First-principles data

InAlN2 [R3m], on the lattice of InGaN2 by PET-OMat-S (machine-learned potential) (remark: without LO-TO splitting) → highest optical phonon frequency at Γ 663 1/cm
MgCl2 [P42/mnm] by PBEsol+D3(BJ)-ATM (remark: without LO-TO splitting) → highest optical phonon frequency at Γ 322 1/cm
trigonal SiGe [P3m1], at 2 GPa by MACE-MPA-0 (machine-learned potential) (remark: without LO-TO splitting) → highest optical phonon frequency at Γ 416 1/cm [experiment: Si0.5Ge0.5 (diamond-type random alloy, Fd-3m): highest zone-centre phonon 490 cm⁻¹ (film, 300 K, Raman scattering)]
rutile HfO2 [P42/mnm], +3% biaxial strain in the (001) plane, other dimensions held by LDA (remark: without LO-TO splitting) → highest optical phonon frequency at Γ 748 1/cm [experiment: unstrained HfO2 (monoclinic, P21/c): highest zone-centre phonon 774 cm⁻¹ (highest Raman-active mode, Raman spectroscopy)]
orthorhombic FeCo2Pd [Pmm2] by EAM (force field) (remark: without LO-TO splitting) → highest optical phonon frequency at Γ 280 1/cm
cubic V6PtSi [Pm-3] by GGA-PBE (remark: without LO-TO splitting) → highest optical phonon frequency at Γ 315 1/cm
monoclinic AuScI4 [C2/m] by PET-MAD-S 1.6+D3(BJ) (machine-learned potential) (remark: without LO-TO splitting) → highest optical phonon frequency at Γ 234 1/cm
orthorhombic Pb3HfSn2O9 [Cmmm] by MACE-MPA-0 (machine-learned potential) (remark: without LO-TO splitting) → highest optical phonon frequency at Γ 746 1/cm
monoclinic InGaAlSb3 [Cm] by r²SCAN (remark: without LO-TO splitting) → highest optical phonon frequency at Γ 309 1/cm
trigonal MgZnO2 [P3m1], +1.5% biaxial strain in the (0001) plane, other dimensions held by optB88-vdW (remark: without LO-TO splitting) → highest optical phonon frequency at Γ 504 1/cm
orthorhombic Mn3B [Cmcm] by GGA-PBE (remark: doubtful; without LO-TO splitting) → highest optical phonon frequency at Γ 641 1/cm
trigonal Ge5Si3 [P3m1] by LDA (remark: without LO-TO splitting) → highest optical phonon frequency at Γ 409 1/cm
cubic Al3Co [Pm-3m] by GGA-PBE (remark: without LO-TO splitting) → highest optical phonon frequency at Γ 394 1/cm
rock-salt lead monoselenide, -1% biaxial strain in the (111) plane by GGA-PBEsol (remark: without LO-TO splitting) → highest optical phonon frequency at Γ 60 1/cm [experiment: unstrained PbSe (rock-salt, Fm-3m): zone-centre TO phonon 5.5 meV]
orthorhombic Mg6SeTe5 [Cmmm] by MACE-MPA-0 (machine-learned potential) (remark: without LO-TO splitting) → highest optical phonon frequency at Γ 179 1/cm
trigonal In2NP [P3m1] by GGA-PBE (remark: without LO-TO splitting) → highest optical phonon frequency at Γ 467 1/cm